Computed values

LDA run on MgCdSSe (space group Pm), (010) surface, 6.2 Å film (remark: doubtful: it includes the strain energy of another functional's geometry) finished: surface energy = 0.59 J/m2
r²SCAN run on hafnium palladium hydride Hf2PdH2 (space group I4/mmm, no. 139), neutral Pd monovacancy, pure-element reservoirs, 25-atom supercell finished: formation energy = 2.47 eV
HSE run on fergusonite LuTaO4 (space group C2/c, no. 15), Ir-for-Lu substitution, sublattice concentration 1/4 finished: lattice constant a = 6.915 Å, lattice constant b = 10.90 Å, lattice constant c = 4.954 Å, mean distance from the doped site to its 8 nearest neighbours = 2.347 Å, change in volume per atom = -1.429 %
r²SCAN+D3(BJ)-ATM run on SnSb3Te6, Cl-for-Te substitution (site 3 of 6) in a sheet, sublattice concentration 1/12 finished: density of states within about 0.4 eV of the Fermi level = 0.311 states/eV per atom
GGA-PBEsol run on vanadium iridium telluride V2IrTe6 (space group C2/m, no. 12), (010) face, 4.0 Å thin film finished: net magnetic moment = 0.24 μB/atom
GGA-PBEsol run on MgScZr intermetallic (space group I4mm, no. 107) finished: formation energy = -0.04 eV/atom
MS-PBEl run on Li2TlAsSe2S2 (space group Fmm2, no. 42) (remark: doubtful: it relaxed to a cell whose proportions differ from the given one's by over 8%) finished: formation energy = -0.63 eV/atom
r²SCAN+SOC run on YPd2Ga intermetallic (space group Pnma, no. 62), (001) face, 8.3 Å thin film finished: theoretical band gap = 0.00 eV
HSE run on CsNa2H2F (space group Immm), (010) surface, 6.9 Å film finished: distance between the film's outermost nuclei = 4.850 Å, shortest distance between two atoms = 2.163 Å
HSE run on CoPd5 intermetallic (space group R32, no. 155), Cu-for-Co substitution, sublattice concentration 1/4 finished: density of states within about 0.4 eV of the Fermi level = 0.629 states/eV per atom, spin polarisation near the Fermi level = -54.37 %, net spin moment of the cell = 12.85 μB, largest spin moment on one atom = 2.632 μB
r²SCAN run on V10Mo intermetallic (space group C2/m, no. 12), (100) face, 5.3 Å thin film finished: work function = 3.61 eV
HSE run on silver indium telluride AgInTe2 (space group Pna2_1, no. 33), (010) face, 13.6 Å thin film finished: theoretical band gap = 1.64 eV; vs measured: bulk AgInTe2 (I-42d): band gap 1.03 eV
r²SCAN run on Pb6S2Se3Te (space group P3m1, no. 156), neutral Pb monovacancy (site 6 of 6), pure-element reservoirs, 36-atom supercell finished: formation energy = 2.45 eV
SCAN run on MgPbSSe (space group P-6m2), (11-20) surface, 10.0 Å film (remark: doubtful: it includes the strain energy of another functional's geometry) finished: surface energy = 0.47 J/m2
r²SCAN run on TiTa2Nb2 intermetallic (space group C2/m, no. 12), (100) face, 13.4 Å thin film finished: surface energy = 2.82 J/m2
optB86b-vdW run on ilmenite-type LiNbO3 (space group R-3), Co substituting for Li, 25% Co finished: theoretical widest gap near the Fermi level = 1.903 eV, theoretical gap between filled and empty levels = 0.581 eV; vs measured: undoped LiNbO3 (R3c): band gap 4.0 eV (approximate)